At the r²SCAN level, Ni6CuIn5 (Pmm2) shows a theoretical band gap Eg of 0.0 eV. At the LDA level, Sb on the S site (next to 3 Hg and 1 Zn) in MgHgZn2S4 (P3m1) (1 in 16) (remark: doubtful: the moment doesn't fit the electron count, so bands are partly filled on this k-mesh) shows a total spin moment ms of the cell of 0.556 μB and a highest spin magnetic moment among all atomic sites of 0.084 μB. According to r²SCAN, Ge on the Si site (next to 1 Mo, 3 Nb, 9 Si and 1 Ti) in TiNb2MoSi8 (C222) (1 in 16) has a cell parameter a of 8.381 angstrom, a b-axis lattice constant of 8.618 angstrom, a c lattice constant of 4.741 angstrom, an average distance from the impurity site to the 14 nearest atoms of 2.852 angstrom and a per-atom volume change ΔV/V0 of 0.795 %. At the PBEsol level, Ti4SiPd (P-6m2) shows a density of states within about 0.2 eV of the Fermi energy of 0.936 states/eV per atom. At the PET-OMat-S (machine-learned potential) level, a neutral Al vacancy defect in Ga2AlAsSb2 (P3m1) (24-atom cell, from the pure elements) shows an E_f of 2.3 eV. At the HSE06@PBE level, the ordered Mg0.75Zn0.25O(100) surface (I4/mmm) (8.5 Å film) shows a theoretical band gap Eg of 4.0 eV. According to PBE, rock-salt ZrN (Fm-3m) has a volume per atom of 12 Å³ per atom. Measurements on it find a volume of 11.99 Å³/atom (diffraction). According to PBEsol, the ordered NiGe0.5Si0.5(010) surface (Pmn2_1) (10.5 Å film) has a workfunction of 4.7 eV. According to PBEsol, a neutral Ge antisite on the C site (site 3 of 4) in GeSi4C4Sn (Cm) (30-atom cell) has a mean outward displacement of first-shell atoms from the defect site of 0.428 angstrom and a largest host-atom relaxation distance of 0.428 angstrom. At the PBEsol level, the (11-20) surface of TiMoN2 (P-6m2) (5.7 Å film) shows an average nearest-neighbor distance of 2.002 angstrom, a geometric slab thickness excluding atomic radii of 4.277 angstrom and a shortest interatomic distance of 1.931 angstrom. At the PET-OMAD-S (machine-learned potential) level, GaAlSe3 (Cm) shows a volume per atom of 22 Å³ per atom. According to PBEsol, Co2Cu (P-3m1) (remark: doubtful) has a density of states within about 0.2 eV of the Fermi energy of 0.753 states/eV per atom.